DFT results

DFT-r2SCAN predicts that LaCuO2 (C2/m) has a cell volume per atom of 18.1 Å³ per atom. In the lab, LaCuO2 (R-3m) shows a volume of 18.10 Å³/atom (diffraction).
DFT-PBEsol predicts that TaRuRhAl (P4mm) has an E_f of -0.66 eV per atom.
DFT-PBEsol gives hcp yttrium (P63/mmc, hexagonal) an incompressibility of 43 GPa. In the lab, it shows a bulk modulus of 41 GPa (298 K).
DFT-PBE gives TiAl3-type TaGa3 (-1.2% (001) biaxial strain) a computed VBM–CBM gap of 0.00 eV.
DFT-PBE gives B2 IrAl (Pm-3m) an average vF of 4.365 10⁵ m/s, an arithmetic mean of the Voigt and Reuss shear moduli of 90.96 GPa, a VRH-averaged elastic modulus E of 241.3 GPa, an elastic constant C11 of 305.7 GPa, an elastic constant C12 of 195.2 GPa and an elastic constant C44 of 127.0 GPa.
DFT-PBEsol predicts that alpha-quartz silicon dioxide (uniaxial strain ∥ [0001]: +3.6%) has a strain energy of 3.961 meV per atom and a σ (uniaxial, tension positive) of 3.050 GPa.
DFT-PBE predicts that rutile germania has a computed VBM–CBM gap of 1.61 eV. As measured, it has a band gap of 4.6 eV (rutile, single crystal, spectroscopic ellipsometry).
DFT-r2SCAN gives LaYSn6 (Fm-3m, cubic) (remark: doubtful: it includes the strain energy of another functional's geometry) an E_f of -0.47 eV per atom.
DFT-r2SCAN gives TiAgAl2 (P-6m2) an elastic constant C13 of 68.18 GPa, an elastic constant C33 of 231.9 GPa, an elastic constant C44 of 71.77 GPa, a Poisson's ratio from the Hill-averaged bulk and shear moduli of 0.256, a longitudinal wave velocity of the polycrystalline aggregate of 6.170 km s⁻¹ and a polycrystalline transverse sound velocity of 3.535 km s⁻¹.
DFT-PBEsol gives TiC2 (titanium dicarbide) (P6/mmm, hexagonal) (at the lattice parameters of TiB2) a ⟨dNN⟩ of 1.948 Å and a ⟨d⟩ from the C site to its 3 NNs of 1.742 Å.
PET-OMAD-S (machine-learned potential) predicts that fcc scandium dihydride has a cell volume per atom of 8.8 Å³ per atom. In experiments on ScH2 (Fm-3m), the volume is 9.12 Å³/atom (diffraction).
DFT (LDA) gives B1 calcium sulphide (+0.75% (001) biaxial strain) a harmonic mean of the directional hole effective masses of 0.455 m₀, a strain energy of 1.278 meV per atom and an average in-plane stress (σxx + σyy)/2 (tensile > 0) of 1.236 GPa.
DFT-PBEsol gives CuAu-I AlGaAs2 an incompressibility of 71 GPa.
DFT-PBE predicts that B1 rubidium chloride (remark: without LO-TO splitting) has a highest Γ-point phonon frequency of 102 cm-1. As measured, RbCl (Fm-3m) has a highest zone-centre phonon of 118 cm⁻¹ (film, far-infrared transmission).
DFT-PBEsol predicts that sellaite (magnesium fluoride) has an arithmetic mean of the Voigt and Reuss shear moduli of 51.97 GPa, a VRH-averaged elastic modulus E of 133.2 GPa, an elastic constant C11 of 137.3 GPa, an elastic constant C12 of 91.66 GPa and an elastic constant C13 of 64.42 GPa. When it is measured, the shear modulus is 53.9 GPa, the Young's modulus is 138 GPa (298 K), the C11 is 138 GPa (single crystal), the C12 is 88 GPa (single crystal) and the C13 is 62.9 GPa (sellaite, single crystal).
DFT-PBEsol gives fluorite-type PtGa2 (Fm-3m) (+2.25% shear strain between [110] and [001]) a ⟨dNN⟩ of 2.557 Å, a shortest bond length from Pt to its first coordination sphere of 2.557 Å and a distance from platinum to the furthest atom in its first coordination sphere of 2.570 Å.
DFT (LDA) predicts that Na2LiY3S6 (C2/m, monoclinic) (remark: doubtful) has a conduction-band effective mass of 0.47 m₀.
DFT-r2SCAN gives B2 YCu a cell volume per atom of 20.8 Å³ per atom.
DFT-r2SCAN predicts that Ni3In2S2 (R-3m, rhombohedral) has a D(E) averaged from about 0.2 eV below to about 0.2 eV above EF of 0.404 states/eV per atom.
DFT-PBEsol gives InAlP2 (P3m1, trigonal) an elastic constant C13 of 40.84 GPa, an elastic constant C33 of 153.5 GPa, an elastic constant C44 of 30.28 GPa, a Poisson's ratio from the Hill-averaged bulk and shear moduli of 0.289, a theoretical Vickers hardness (Hv, empirical model) of 5.602 GPa and a longitudinal wave velocity of the polycrystalline aggregate of 5.805 km s⁻¹.
DFT-PBEsol gives zinc-blende aluminum antimonide (+1.5% (001) biaxial strain) an arithmetic mean of the Voigt and Reuss shear moduli of 28.91 GPa, a VRH-averaged elastic modulus E of 72.76 GPa, a strain energy of 3.289 meV per atom, an average in-plane stress (σxx + σyy)/2 (tensile > 0) of 1.156 GPa and a Poisson's ratio from the Hill-averaged bulk and shear moduli of 0.259. In experiments on unstrained AlSb (F-43m), the shear modulus is 31.9 GPa, the Young's modulus is 83 GPa (polycrystal, 298 K) and the Poisson's ratio is 0.26 (polycrystal, 298 K).
PET-OMAD-S (machine-learned potential) gives chalcopyrite LiGaTe2 (I-42d) (at 2 GPa) an arithmetic mean of the Voigt and Reuss shear moduli of 13.82 GPa, a VRH-averaged elastic modulus E of 36.98 GPa, an elastic constant C11 of 50.22 GPa, an elastic constant C12 of 29.48 GPa, an elastic constant C13 of 33.10 GPa and an elastic constant C33 of 51.92 GPa.
DFT-HSE06 gives RbLaS2 (R-3m, rhombohedral) a computed direct gap Eg,dir of 3.604 eV.
LDA+SOC gives InAl2BN4 (P-42m, tetragonal) (uniaxial strain ∥ [001]: +2%) a harmonic mean of the directional hole effective masses of 0.556 m₀.